{"formula": "rhombohedral InSbSeTe2", "sg": "R3m, rhombohedral", "xc": "LDA", "remark": "without LO-TO splitting", "ω_max(Γ) [1/cm]": 177}
{"formula": "monoclinic KNbO3", "sg": "Pm, monoclinic", "case": "neutral Li_i, 30-atom supercell, referenced to the pure elements", "xc": "MACE-MPA-0 (machine-learned potential)", "formation energy E_f [eV]": -0.91}
{"formula": "rhombohedral Ga4AlP4As (11-20) surface", "sg": "R3m, rhombohedral", "case": "7.8-Å-thick slab", "xc": "PBEsol", "CBM depth below vacuum [eV]": 4.26}
{"formula": "Hf4Al2CN", "sg": "P-3m1", "case": "neutral N vacancy, 32-atom cell, from the pure elements", "xc": "rev-vdW-DF2", "remark": "doubtful: it includes the strain energy of another functional's geometry", "formation energy E_f [eV]": 5.05}
{"formula": "orthorhombic AuIn4 (110) surface", "sg": "Ccce, orthorhombic", "case": "11.3-Å-thick slab", "xc": "PBEsol", "remark": "doubtful", "electronic density of states near the Fermi level (within about 0.2 eV) [states/eV per atom]": 0.370}
{"formula": "beta-TaNO (010) surface", "sg": "P21/c, monoclinic", "case": "10.1-Å-thick slab", "xc": "PBEsol", "average nearest-neighbor distance [Å]": 1.983, "slab thickness between the outermost nuclei [Å]": 9.009, "closest atom–atom distance [Å]": 1.889}
{"formula": "CdHgTe2", "sg": "R3m", "case": "Li substituting for Hg, 1 in 7", "xc": "SevenNet-l3i5+D3(BJ) (machine-learned potential)", "energy of substitution [eV]": -1.34}
{"formula": "orthorhombic NiCu2 (010) surface", "sg": "Immm, orthorhombic", "case": "10.6-Å-thick slab", "xc": "PBEsol", "E_surf [J m-2]": 2.18}
{"formula": "ScAl3N4", "sg": "Pm-3m", "xc": "vdW-DF-C09", "calculated largest spacing between adjacent energy levels near the Fermi level [eV]": 2.031, "calculated electronic gap between occupied and empty levels [eV]": 2.031}
{"formula": "orthorhombic CdMnTe2", "sg": "Pmn21, orthorhombic", "xc": "PBE", "remark": "not the ground state", "total magnetic moment per atom [Bohr magnetons per atom]": 1.25}
{"formula": "rhombohedral Na2SnWO6", "sg": "R-3, rhombohedral", "case": "Nb_W, 1 out of 4", "xc": "PBE", "remark": "doubtful", "total spin magnetic moment of the cell [μ_B]": 0.336, "highest spin moment of any atom [μ_B]": 0.016}
{"formula": "rhombohedral WSSe", "sg": "R3m, rhombohedral", "case": "2D sheet, 3 ML", "xc": "LDA", "calculated electronic band gap [eV]": 0.55, "experiment": "WSSe (R3m): optical gap = 1.77 eV (film, 1 layer, 295 K, micro-photoluminescence peak)"}
{"formula": "tetragonal KLaFeTaO6", "sg": "P4mm, tetragonal", "case": "neutral V_O (site 2 of 4), 30-atom supercell, referenced to the pure elements", "xc": "AM05", "remark": "not the ground state; doubtful: it includes the strain energy of another functional's geometry", "formation energy E_f [eV]": 4.60}
{"formula": "In4Al2Ga2S3Se5", "sg": "Pm", "xc": "r2SCAN+rVV10", "V/N [Å³/atom]": 26.0}
{"formula": "delafossite AgGaO2", "sg": "R-3m, rhombohedral", "xc": "PBEsol", "unit-cell parameter a [Å]": 2.987, "lattice parameter c [Å]": 18.55, "calculated density [g/cm^3]": 7.285, "average nearest-neighbor distance [Å]": 2.019, "closest atom–atom distance [Å]": 1.997, "experiment": "a = 2.991, c = 18.555 Å (3-layer polytype, powder XRD)"}
{"formula": "monoclinic HfSn3O8", "sg": "C2, monoclinic", "xc": "MACE-MPA-0 (machine-learned potential)", "formation energy [eV atom⁻¹]": -1.97}
{"formula": "body-centered cubic K (110) surface", "case": "7.5-Å-thick slab", "xc": "PBEsol", "remark": "doubtful: it includes the strain energy of another functional's geometry", "E_surf [J m-2]": 0.12, "experiment": "K (bcc, Im-3m): mean surface energy = 0.149 J/m²"}
{"formula": "m-ZrO2 (010) surface", "case": "5.2-Å-thick slab", "xc": "HSE06@PBE", "ionization energy [eV]": 5.01}
{"formula": "BAs", "case": "C_As in a sheet, 1 out of 16", "xc": "PBE", "remark": "doubtful: it includes the strain energy of another functional's geometry", "energy of substitution [eV]": 0.43}
{"formula": "tetragonal YScN2 (110) surface", "sg": "P4/mmm, tetragonal", "case": "11.8-Å-thick slab", "xc": "r2SCAN", "remark": "doubtful: it includes the strain energy of another functional's geometry", "E_surf [J m-2]": 1.08}
{"formula": "Ac4O4Br3Cl", "sg": "I4mm", "xc": "r2SCAN", "V/N [Å³/atom]": 23.0}
{"formula": "trigonal C2Si (11-20) surface", "sg": "P3m1, trigonal", "case": "5.9-Å-thick slab", "xc": "PW91", "remark": "doubtful: it includes the strain energy of another functional's geometry", "E_surf [J m-2]": 1.34}
{"formula": "monoclinic GaAlSe3 (010) surface", "sg": "Cc, monoclinic", "case": "10.3-Å-thick slab", "xc": "HSE06@PBE", "ionization energy [eV]": 6.55}
{"formula": "tetragonal LaZnSbO", "sg": "P4/nmm, tetragonal", "xc": "HSEsol", "calculated electronic band gap [eV]": 0.64}